DFT results

formula, space group, system, experiment, theory, work function [eV]
(111)-oriented α-iron surface, -, thickness t = 12.1 Å, "work function 4.81 eV (bcc, single crystal, (111) face, photoemission)", DFT-PBEsol, 4.1
(0001)-oriented trigonal tellurium surface, -, thickness t = 4.0 Å, "Te (hexagonal, P3121): work function 4.95 eV", DFT-HSE06, 4.3
(111)-oriented cubic Ag3Ta surface, "Pm-3m, no. 221", thickness t = 4.8 Å, -, DFT-PBE, 4.2
(100)-oriented tetragonal Sn2Cu2La surface, "P4/nmm, no. 129", thickness t = 4.5 Å, -, DFT-PBE, 4.0
(100)-oriented pyrite-type palladium diselenide surface, -, thickness t = 12.4 Å, "PdSe2 (puckered pentagonal layered, Pbca): work function 4.88 eV (film, 20 layers, Kelvin probe force microscopy)", DFT-PBEsol, 4.9
potassium hexafluororhodate(IV) (K2RhF6), -, "thin film exposing the (10-10) face, approximately 10 Å thick, with Cs on the outermost K sites", -, AM05, 4.2
(11-20)-oriented rhombohedral Al4C2Si surface, "R-3m, no. 166", thickness t = 8.9 Å, -, PBE+D4, 4.1
(110)-oriented tetragonal Zr2CN surface, "P4/mmm, no. 123", thickness t = 4.7 Å, -, RPBE, 2.4
(10-10)-oriented trigonal PtMnTe2 surface, "P-3m1, no. 164", thickness t = 7.4 Å, -, DFT-PBE, 4.7
(100)-oriented orthorhombic NiPdGe2 surface, "Pmn2_1, no. 31", thickness t = 5.3 Å, -, DFT-PBEsol, 4.4
TaVN2, Imm2, "(100) surface, 7.1 Å film", -, DFT-r2SCAN, 4.4
fcc Ir, Fm-3m, "(001) surface, 9.7 Å film", "work function 5.67 eV (fcc, single crystal, (001) face)", AM05, 5.6
(001)-oriented monoclinic VTiSi4 surface, "P2/c, no. 13", thickness t = 8.7 Å, -, DFT (LDA), 4.9
(100)-oriented tetragonal MgBaSi surface, "P4/nmm, no. 129", thickness t = 9.2 Å, -, WC, 2.5
rhombohedral yttrium monochloride (YCl), "R-3m, no. 166", "two-dimensional structure, 1L", -, rev-vdW-DF2, 5.0
(110)-oriented B2 cobalt aluminide surface, "Pm-3m, no. 221", thickness t = 10.1 Å, -, DFT-PBEsol, 4.9
cubic indium (In), "Im-3m, no. 229", "(001) surface plane, thickness t = 7.4 Å", "In (I4/mmm): work function 4.09 eV (polycrystal, photoelectric effect)", DFT-PBEsol, 4.2
Bi2Sb4Se3Te6, -, "Sn replacing Sb (Sn_Sb) (site 1 of 2) in a sheet, x_Sn = 25%", -, DFT-r2SCAN, 5.1
(11-20)-oriented trigonal Sn2CuAu surface, "P-3m1, no. 164", thickness t = 6.3 Å, -, DFT-PBEsol, 4.5
osbornite (titanium nitride), -, "(001) surface plane, thickness t = 16.8 Å", TiN (Fm-3m): work function 3.74 eV (approximate value), DFT-PBE, 2.9
PdAu3, -, "(111) film, about 9 Å thick, with Cd for the outermost Au", -, DFT-PBEsol, 4.6
tetragonal gallium bismuthide (GaBi), "P4/nmm, no. 129", "(100) surface plane, thickness t = 7.0 Å", -, DFT-PBE, 4.2
L10 PdNi, P4/mmm, "(110) surface, 7.5 Å film", -, DFT-PBEsol, 5.1
(100)-oriented orthorhombic IrPtSi2 surface, "Pmn2_1, no. 31", thickness t = 5.3 Å, -, revPBE, 4.6